Calculated properties

We ran HSE06 hybrid DFT on OsGa2 in Fddd and found that its calculated electronic band gap is 1.28 eV.
When CrO2 (P42/mnm) is measured, the volume is 9.50 Å³/atom (diffraction). When CrO2 (chromium dioxide) in Pbca is calculated with r2SCAN meta-GGA, the mean atomic volume is 9.8 Å3/atom.
We ran r2SCAN meta-GGA on Ag3Pt3O8 in P4_12_12 and found that its calculated electronic band gap is 0.12 eV.
When RbBaZrNbO6 in P4_2/mmc is calculated with HSE06 hybrid DFT, the calculated electronic band gap is 3.74 eV.